[r2SCAN+rVV10] GaC (C2, monoclinic): average volume per atom = 14.0 Å^3/atom
[DFT-PBEsol] Zn11Sn3Ge4Sb2Te10 (I-4m2): average volume per atom = 28.1 Å^3/atom
[DFT (r2SCAN)] RbBF4 (Pnma, orthorhombic): average volume per atom = 15.1 Å^3/atom; vs experiment: volume = 15.61 Å³/atom (diffraction)
[DFT (r2SCAN)] Ba3IrO5 (Pnma, orthorhombic): average volume per atom = 17.8 Å^3/atom
[DFT (r2SCAN)] Hf3N4 (Pnma): average volume per atom = 12.1 Å^3/atom; vs experiment: Hf3N4 (I-43d): volume = 10.75 Å³/atom (diffraction)
[DFT (r2SCAN)] Ta3Mo3C (P4/mmm, tetragonal): average volume per atom = 14.9 Å^3/atom
[DFT (r2SCAN)] NdVSbO (P4/nmm, tetragonal): average volume per atom = 20.4 Å^3/atom
[DFT (r2SCAN)] ScTi4Co3Pd12 (R3m): average volume per atom = 14.4 Å^3/atom
[DFT (r2SCAN)] NdRu2O5 (P2/c, monoclinic): average volume per atom = 14.2 Å^3/atom
[r2SCAN+rVV10] SmPtGeBr7 (Cmcm, orthorhombic): average volume per atom = 32.3 Å^3/atom
[r2SCAN+U] Cu3Si2O7 (P-3m1): average volume per atom = 13.9 Å^3/atom
[DFT (r2SCAN)] V4Mn2C5 (R-3m): average volume per atom = 9.3 Å^3/atom
[r2SCAN+U] Cu7V2O6 (P-3, trigonal): average volume per atom = 10.6 Å^3/atom
[r2SCAN+rVV10] HfWO5 (Cc, monoclinic): average volume per atom = 12.5 Å^3/atom
[DFT (r2SCAN)] MnAl2Si (P63/mmc): average volume per atom = 13.7 Å^3/atom
[r2SCANh] LiAgTi2N2S2 (Pmm2): average volume per atom = 14.1 Å^3/atom
[r2SCAN+rVV10] Mn3ZrS5 (Cm, monoclinic): average volume per atom = 20.5 Å^3/atom
[DFT (r2SCAN)] Ti2RhCu2Ge2Si2 (P4/nmm, tetragonal): average volume per atom = 14.3 Å^3/atom
[DFT (r2SCAN)] BaBiCuF7 (Pna21, orthorhombic): average volume per atom = 14.3 Å^3/atom
[r2SCAN+rVV10] Ge2S4F (P21/c, monoclinic): average volume per atom = 23.2 Å^3/atom
[r2SCAN+rVV10] CsCl-type RbBr (Pm-3m): average volume per atom = 33.9 Å^3/atom; vs experiment: RbBr (Fm-3m): volume = 40.65 Å³/atom (diffraction)
[DFT (r2SCAN)] Ca5GeP2 (Pnma, orthorhombic): average volume per atom = 27.3 Å^3/atom
[DFT (r2SCAN)] Ni18GaO38 (R-3, rhombohedral): average volume per atom = 10.2 Å^3/atom
[DFT (r2SCAN)] SrInO2(NO2) (P4bm, tetragonal): average volume per atom = 14.6 Å^3/atom